Calculated properties

| compound | symmetry | case | method | remark | V/N [Å³/atom] | observed |
|---|---|---|---|---|---|---|
| Sc2AlGaO6 | R3 | - | SevenNet-l3i5 (machine-learned potential) | - | 10.5 | - |
| Ti₃W₃SiGe₂ | P6̄2m | - | PET-OMat-S (machine-learned potential) | - | 15.6 | - |
| ZnAl₂S₄ | Fd3̄m | - | vdW-DF-cx | - | 18.2 | volume = 17.88 Å³/atom (diffraction) |
| NiFe₂Co | P6̄m2 | - | PET-OMat-S (machine-learned potential) | - | 11.2 | - |
| ordered Ga₀.₂₅Al₀.₇₅N | P4̄3m | -1% (001) biaxial strain | PBEsol | - | 10.6 | - |
| SeS₂ | C2 | - | PET-MAD-S 1.6+D3(BJ) (machine-learned potential) | doubtful: it relaxed to a cell whose proportions differ from the given one's by over 8% | 26.2 | - |
| PbGe₃ | P6̄m2 | - | r2SCAN+rVV10 | - | 27.0 | - |
| ordered Ge₁.₅Si₁.₅N₄ | R3̄m | +3.6% strain applied along the [11̄00] axis | PET-OMat-S (machine-learned potential) | - | 9.5 | - |
| InAl2Sb2As | Imm2 | - | PBEsol | - | 28.7 | - |
| V₂CSi | R3̄m | - | PET-MAD-S 1.6 (machine-learned potential) | - | 11.4 | - |
| AuSbS2 | C2/m | at 2 GPa | MACE-MPA-0 (machine-learned potential) | - | 20.5 | - |
| BaPbTi2O6 | I4mm | -1% biaxial strain in the (110) plane | PBE | - | 13.9 | - |
| VSiC₂ | P6₃mc | -0.75% strain applied along the [11̄00] axis | MACE-MPA-0 (machine-learned potential) | - | 11.1 | - |
| LaCrTeO₆ | P3̄1m | - | r2SCAN | - | 13.9 | - |
| W₂SnMoSe₄Te₄ | Cm | +2% (100) biaxial strain | rev-vdW-DF2 | - | 25.4 | - |
| Mn₃Pt | P4̄m2 | - | SevenNet-l3i5 (machine-learned potential) | doubtful | 12.4 | Mn3Pt (Pm-3m): volume = 14.08 Å³/atom (diffraction) |
| romarchite (SnO) | - | +1.5% (001) biaxial strain | PBE+D3(BJ) | - | 17.8 | unstrained SnO (P4/nmm): volume = 17.48 Å³/atom (diffraction) |
| PdCd₃ | Pm3̄m | - | PET-OMAD-S (machine-learned potential) | - | 18.0 | - |
| Y₂AlVO₇ | Cm | - | PBE | - | 14.4 | - |
| Ga₃InAs₃Sb | Cm | - | PET-OMat-S+D3(BJ) (machine-learned potential) | - | 25.7 | - |
| ordered Sn₀.₂₅Ge₀.₇₅O | Cmmm | - | PBE | - | 14.2 | - |
| Pb₂HfTiO₆ | I4mm | under 2.5 GPa | CHGNet 0.3.0 (machine-learned potential) | - | 13.4 | - |
| TiRu3O8 | Immm | +0.8% biaxial strain in the (001) plane | PBE | - | 10.9 | - |
| Sn6O | P-31m | at 8 GPa | SevenNet-0 (machine-learned potential) | - | 21.2 | - |
| CoNiGeSi | Pmm2 | +1.6% strain applied along the [001] axis | PBEsol | - | 11.9 | - |
| WMo₆ | Fmmm | -2% (010) biaxial strain | EAM (force field) | - | 15.3 | - |
| Zn₂AsBr | P3m1 | +3% (112̄0) biaxial strain | PET-MAD-S 1.6 (machine-learned potential) | - | 26.8 | - |
| AuCu₅Sn₄Bi₂ | Cm | -0.75% (001) biaxial strain | PBEsol | - | 19.7 | - |
| Zn2SeTe | P3m1 | - | revTPSS | - | 25.0 | - |
| RhAuBi₄ | I422 | - | MACE-MPA-0 (machine-learned potential) | - | 25.5 | - |
| ordered HgSe₀.₅Te₀.₅ | R3m | +2% strain applied along the [0001] axis | Stillinger-Weber (force field) | - | 31.1 | - |
| PbHgSTe | R3m | - | PET-OMAD-S (machine-learned potential) | - | 33.4 | - |